First-principles data

CdBiS2Br in #12
functional: GGA-PBEsol
volume: 24 Å³/atom
measured: volume = 24.94 Å³/atom (293 K, diffraction)

calcium fluoride in #225
functional: GW (G0W0 from PBE)
theoretical band gap: 10.4 eV
measured: band gap = 12.1 eV

In2Ga3As5 in R3m, (11-20) surface, 4.1 Å film
functional: GGA-PBE
theoretical band gap: 1.5 eV
measured: Ga0.6In0.4As (alloy, F-43m): band gap = 0.9 eV (polycrystal, direct, n-type, extrapolated to 0 K, optical absorption)

BaSrZrSnO6 in #82
functional: GGA-PBEsol
mean electron effective mass: 0.50 m_e

TiAl3C3 in #194
functional: GGA-PBE
lattice constant a: 3.310 Å
lattice constant c: 16.34 Å

YScTa2O8 in #3, neutral native scandium interstitial (Sc_i), simulation box of 24 atoms
functional: GGA-PBEsol
largest shift of a host atom: 0.203 Å

B3Al2As5 in C2, (100) surface, 8.2 Å film
functional: GGA-PBE
electron affinity: 3.8 eV

silver, (0001) surface slab, about 7 Å thick, with indium in place of the outermost silver
functional: WC
remark: doubtful
density of states within about 0.2 eV of the Fermi level: 0.295 states/eV per atom

MoSeTe in P63mc, sheet, 4 layers
functional: rev-vdW-DF2
mean distance to the nearest neighbour: 2.610 Å
height between the outermost atoms: 23.75 Å
mean spacing of the layers: 6.755 Å

Fe7CoNi6 in P4/mmm
functional: GGA-PBEsol
formation energy: 0.0 eV/atom

Sc2TaNbN4O2 in Amm2
functional: r²SCAN
energy of mixing from ScNbN2O and ScTaN2O in the Cmmm structure: 0.222 meV/atom

Sn3SiGe2C6 in #8, boron substitutional on germanium (BGe), sublattice concentration 1/6
functional: rSCAN
remark: doubtful: it includes the strain energy of another functional's geometry
substitution energy: 2.1 eV

ZrWSi4 in F222
functional: SCAN
theoretical band gap: 0.0 eV

WMoSe4 in #187, neutral interstitial copper atom (Cu_i), +3% biaxial (0001) strain, 24-atom supercell, elemental reference states
functional: PBE+D3(BJ)
formation energy: 1.6 eV

In3GaTeSe3 in #156, sulfur substitutional on tellurium (STe), sublattice concentration 1/4
functional: r2SCAN+D3(BJ)
lattice constant a: 3.998 Å
lattice constant c: 16.96 Å
mean distance from the doped site to its 3 nearest neighbours: 2.518 Å
change in volume per atom: -1.601 %

Ir2PtNiSi4 in #6, neutral iridium-on-platinum antisite (IrPt), vs. pure elements, 32 atoms/cell
functional: r²SCAN
formation energy: 0.0 eV

In2Al2PAs3(010) in #8, 6.2 Å thick
functional: DFT-LDA
remark: doubtful: it includes the strain energy of another functional's geometry
surface energy: 0.8 J/m2

1T-TaS2 in P-3m1, sheet, 3 layers
functional: rVV10
work function: 5.2 eV
measured: TaS2 (P-3m1): work function = 5.2 eV

Sn7S2Se5 in #12
functional: GGA-PBEsol
volume: 26 Å³/atom

In4GaSb3As2 in #8
functional: r²SCAN
volume: 31 Å³/atom

Cs2TeBrCl5 in #107
functional: r²SCAN
remark: doubtful: it includes the strain energy of another functional's geometry
formation energy: -1.5 eV/atom

Li2RhGa(110) in #216, 4.2 Å thick
functional: MACE-MPA-0 (machine-learned potential)
surface energy: 0.8 J/m2

HfMoN2 in #187
functional: LAK
density of states within about 0.4 eV of the Fermi level: 0.238 states/eV per atom

Hg2SSe(010) in #8, 10.6 Å thick
functional: GGA-PBEsol
mean distance to the nearest neighbour: 2.528 Å
distance between the film's outermost nuclei: 8.957 Å
shortest distance between two atoms: 2.382 Å

Hg3Zn3Se3Te2S in #157, gallium substitutional on zinc (GaZn), sublattice concentration 1/9
functional: r²SCAN
lattice constant a: 7.383 Å
lattice constant c: 7.007 Å
mean distance from the doped site to its 4 nearest neighbours: 2.598 Å
change in volume per atom: 1.156 %

1T-titanium diselenide in #164, atomically thin sheet, 1L
functional: PBE+D3(BJ)
cleavage energy: 0.6 J/m2

ZrPtSb2Br2 in #6, atomically thin sheet, 1L
functional: GGA-PBE
remark: doubtful: the cells may differ in a second way, such as a distortion that only some of them made, so their differences needn't come from the stated change
work function: 4.8 eV

yttrium tantalate in #4
functional: r²SCAN
volume: 12 Å³/atom
measured: YTaO4 (P2/c): volume = 12.22 Å³/atom (diffraction)

lithium thioindate in #160
functional: MACE-MPA-0 (machine-learned potential)
elastic constant C44: 3.06 GPa
Poisson's ratio (Hill average): 0.403

Li2ZnSi3 in #8, aluminum substitutional on silicon (AlSi) (next to 6 Li, 1 Si and 3 Zn), sublattice concentration 1/12
functional: GGA-PBE
lattice constant a: 7.042 Å
lattice constant b: 4.080 Å
lattice constant c: 6.626 Å
mean distance from the doped site to its 10 nearest neighbours: 2.667 Å
change in volume per atom: 1.322 %

Nb4CN3 in #42, neutral niobium vacancy defect (VNb) (next to 2 C and 4 N), vs. pure elements, 24 atoms/cell
functional: GGA-PBE
remark: doubtful: it includes the strain energy of another functional's geometry
formation energy: 3.6 eV

WMoS3Te in #6
functional: r2SCAN+D3(BJ)
remark: doubtful
mean electron effective mass: 0.68 m_e